Calculated properties

With PBEsol, we obtain for an atomically thin sheet of Mn2AsPSe6 (at the lattice parameters of Mn2AsPS6) (remark: doubtful: a control may not isolate what it is meant to, or may not be quite as described) a magnetic moment of 0.40 μ_B/atom.
With r²SCAN, we obtain for Ba2O3 in I41md an electron effective mass m* of 1.37 m_0.
Calculations on Pd2CuSn in P3m1 with PET-OMat-S (machine-learned potential) yield an incompressibility of 104 GPa.
Calculations on O1-nickel dioxide with LDA+U yield a total-energy difference E − E_R-3m of -8.42 meV atom⁻¹.
With GW (G0W0@PBEsol), we obtain for wurtzite BP in P63mc a calculated minimum direct energy gap of 3.590 eV. In experiments on BP (F-43m), the smallest direct gap is 4.25 eV (film, photo- and electroreflectance).
Calculations on AuIn2 in Fm-3m, no. 225 with LAK yield a cell volume per atom of 25.5 Å^3/atom. In experiments on AuIn2 (Fm-3m), the volume is 22.91 Å³/atom (diffraction).
With r²SCAN, we obtain for an atomically thin sheet of ordered Hf0.5Zr0.5S2 (+3.6% uniaxial strain along the shortest lattice vector, other dimensions fixed) a conduction band minimum below the vacuum level of 5.15 eV.
With PBE, we obtain for FePd2Pt in Fmmm, no. 69 (AFM, alternating (010) planes) a near-Fermi-level density of states (DOS, window half-width ≈ 0.4 eV) of 1.064 states/eV per atom, a maximum spin magnetic moment on a single atom of 3.185 μB and a relative energy vs. the run started from ferromagnetic order of 105.6 meV per Fe atom.